Simulation summary

According to r²SCAN+rVV10, orthorhombic ordered ZnTe0.75Se0.25 (Pmm2) has an atomic volume of 27 Å^3/atom.
At the r²SCAN+U level, orthorhombic SnCr2TeO8 (Cmmm) shows an atomic volume of 11 Å^3/atom.
At the r2SCAN level, CuInSnS4 (I-4) shows an atomic volume of 24 Å^3/atom.
At the r2SCAN level, Ti3Al7 (I41/amd) shows an atomic volume of 16 Å^3/atom.
According to r²SCAN+rVV10, monoclinic La5Te5S2 (C2/m) has an atomic volume of 33 Å^3/atom.
At the r²SCAN0 level, Cs24Pr7CrO24 (Cm) shows an atomic volume of 28 Å^3/atom.
According to r2SCAN, orthorhombic CdMg2S3 (Cmc21) has an atomic volume of 24 Å^3/atom.
According to PBEsol, hexagonal BiNi2Te (P-6m2) has an atomic volume of 18 Å^3/atom.
According to r2SCAN, orthorhombic LaCa2Si4 (Immm) has an atomic volume of 23 Å^3/atom.
At the r2SCAN level, cubic Ir31Ti (Pm-3m) (no spin) shows an atomic volume of 14 Å^3/atom.
At the r2SCAN level, orthorhombic Ag3SbS4 (Pmn21) shows an atomic volume of 24 Å^3/atom.
Experiment gives YCI (C2/m) a volume of 24.03 Å³/atom (diffraction). According to rev-vdW-DF2, monoclinic YCI (C2/m) has an atomic volume of 24 Å^3/atom.
According to r2SCAN, hexagonal Er5Si3 (P63/mcm) has an atomic volume of 24 Å^3/atom.
According to r²SCAN+rVV10, orthorhombic SbSi4Te5 (Immm) has an atomic volume of 25 Å^3/atom.
In the lab, MgAl2C2 (P-3m1) shows a volume of 11.49 Å³/atom (298 K, diffraction). At the r2SCAN level, T2-MgAl2C2 (P-3m1) shows an atomic volume of 11 Å^3/atom.
At the PBEsol level, ZrTi7N8 (Fm-3m) shows an atomic volume of 10 Å^3/atom.